First-principles data

When Rb2S (Pnma) is calculated with GGA-PBEsol, the V/N is 34.0 Å³ per atom. When Rb2S (Fm-3m) is measured, the volume is 37.31 Å³/atom (diffraction).